Q: What does GGA-PBEsol give for 36H-SiC ((0001) biaxial strain, ε = +1%)?
A: The cell length a is 3.110 Å, the lattice parameter c is 90.45 Å, the density ρ is 3.164 g/cm3, the mean nearest-neighbour distance is 1.892 Å, the shortest Si–neighbor distance in the first coordination shell is 1.890 Å and the distance from silicon to the furthest atom in its first coordination sphere is 1.901 Å.
Measurements on unstrained SiC (P3m1) find a = 3.078, c = 90.65 Å (diffraction). Measurements on unstrained SiC (moissanite (hexagonal), P63mc) find a density of 3.2 g/cm³.

Task: estimate the GGA-PBEsol result for C15 LuNi$_{2}$.
Answer: min. optical phonon freq. at Γ (imag. as negative) 117.8 cm⁻¹

Q: What does M05 give for SrMg$_{2}$NiF$_{8}$ (#10) (collinear up-up-down state)?
A: The calculated band gap E$_{g}$ is 6.6 eV.

Q: What does GGA-PBEsol give for SmRhP (I41md)?
A: The average volume per atom is 19 Å³/atom.

Task: estimate the r2SCAN meta-GGA result for AuBi$_{2}$S$_{3}$F (#11) (with the lattice vectors of AgBi$_{2}$S$_{3}$F).
Answer: median of the energy distribution of optical transitions 3.088 eV

Task: estimate the AM05 result for CaNiF$_{5}$ (#71).
Answer: magnetic moment 0.0 Bohr magnetons per atom

Q: What does r2SCAN meta-GGA give for cubic CaSiO$_{3}$ perovskite (#221)?
A: The cell length a is 3.571 Å, the density ρ is 4.236 g/cm3 and the mean nearest-neighbour distance is 1.933 Å.
Experimentally, it has a density of 4.25 g/cm³ (perovskite).

Q: What does Stillinger-Weber (force field) give for Cd$_{5}$Zn$_{2}$Se$_{2}$Te$_{5}$ (#160)?
A: The average volume per atom is 30 Å³/atom.